Calculated properties

PbCl2-type ThS2 in No. 62
functional: BEEF-vdW
volume: 22.9 Å^3/atom
experiment: volume = 22.29 Å³/atom (diffraction)

LiFePO4 in Pnma
functional: HSE06+D3
remark: D3 may have made this false
volume: 10.1 Å^3/atom
experiment: volume = 10.39 Å³/atom (293 K, diffraction)

La3Si2 in No. 127
functional: PBE+D3
volume: 26.8 Å^3/atom

stephanite (Ag5SbS4)
functional: HSE06 hybrid DFT
volume: 22.4 Å^3/atom
experiment: volume = 20.80 Å³/atom (diffraction)

FeSO4 in No. 62
functional: PET-OMATPES (a learned potential that was trained on r2SCAN), at its own relaxed structure and not DFT's
volume: 11.7 Å^3/atom
experiment: volume = 11.81 Å³/atom (293 K, diffraction)

Li2CdGeS4 in Pmn21
functional: HSE06+D3
volume: 20.2 Å^3/atom
experiment: volume = 21.10 Å³/atom (296 K, diffraction)

Ca2CuO3 in No. 71
functional: BLYP
volume: 13.2 Å^3/atom
experiment: volume = 12.56 Å³/atom (diffraction)

CaB4O7 in No. 14
functional: r2SCAN meta-GGA
volume: 9.9 Å^3/atom

monoclinic KClO3
functional: MACE-MPA-0 (a learned potential that was trained on PBE), at its own relaxed structure and not DFT's
volume: 19.1 Å^3/atom
experiment: volume = 17.05 Å³/atom (diffraction)

CuSO4 in Pnma
functional: RPBE
remark: it relaxed far from the starting structure
volume: 13.5 Å^3/atom
experiment: volume = 11.36 Å³/atom (diffraction)

olivine-type Mg2GeSe4
functional: vdW-DF2
volume: 26.2 Å^3/atom

Cr in No. 229
functional: LAK
volume: 13.8 Å^3/atom
experiment: volume = 11.99 Å³/atom (diffraction)

Ba3Dy2P4S16 in No. 60
functional: DFT (PBE)
volume: 25.9 Å^3/atom
experiment: volume = 24.72 Å³/atom (293 K, diffraction)

Mg3Al2Si3O12 in Ia-3d
functional: RPBE
volume: 9.9 Å^3/atom
experiment: volume = 9.40 Å³/atom (298 K, diffraction)

scheelite-type SrMoO4 in I41/a
functional: RPBE
volume: 16.0 Å^3/atom
experiment: volume = 14.71 Å³/atom (diffraction)

Zn3P2S8 in No. 118
functional: BEEF-vdW
volume: 22.4 Å^3/atom
experiment: volume = 21.31 Å³/atom (diffraction)

RbOs2O6 in Fd-3m
functional: RPBE
volume: 15.1 Å^3/atom
experiment: volume = 14.34 Å³/atom (2 K, diffraction)

rock-salt TbN
functional: rev-vdW-DF2
volume: 14.9 Å^3/atom
experiment: volume = 15.01 Å³/atom (diffraction)

Tl3AsSe3 in R3m
functional: DFT (PBEsol)
volume: 27.8 Å^3/atom
experiment: volume = 28.50 Å³/atom (diffraction)

rock-salt CsF in No. 225
functional: LAK
volume: 27.1 Å^3/atom
experiment: volume = 27.11 Å³/atom (diffraction)

Tl2Hg3S4 in No. 15
functional: revPBE+D3
volume: 25.2 Å^3/atom
experiment: volume = 25.07 Å³/atom (293 K, diffraction)

Cr5Ge3 in No. 140
functional: DFT-LDA
volume: 12.0 Å^3/atom

ZnB12O14(OH)10 in No. 14
functional: rev-vdW-DF2
volume: 8.9 Å^3/atom
experiment: volume = 8.94 Å³/atom (296 K, diffraction)

EuTiO3 in Pm-3m
functional: optB88-vdW
volume: 12.0 Å^3/atom
experiment: volume = 11.91 Å³/atom (diffraction)

NdPt2 in No. 227
functional: B3LYP
volume: 20.3 Å^3/atom
experiment: volume = 18.98 Å³/atom (diffraction)

Li2B4O7 in No. 110
functional: DFT (PBEsol)
volume: 9.1 Å^3/atom
experiment: volume = 8.89 Å³/atom (diffraction)

α-Ce3Al
functional: DFT-LDA
volume: 23.6 Å^3/atom
experiment: volume = 29.27 Å³/atom (diffraction)

tetragonal PdS
functional: MACE-MPA-0 (a learned potential that was trained on PBE), at its own relaxed structure and not DFT's
volume: 18.0 Å^3/atom
experiment: volume = 17.07 Å³/atom (diffraction)

Ba5(BO3)3F in Pnma
functional: LAK
volume: 16.6 Å^3/atom
experiment: volume = 16.12 Å³/atom (293 K, diffraction)

scheelite LiYF4
functional: r2SCAN+D3
volume: 11.8 Å^3/atom
experiment: volume = 11.93 Å³/atom (diffraction)

Zn4Si2O7(OH)2·H2O in No. 44
functional: r2SCAN+D4
volume: 11.4 Å^3/atom
experiment: volume = 11.48 Å³/atom (diffraction)

Heusler Pd2HfAl
functional: optB86b-vdW
volume: 16.3 Å^3/atom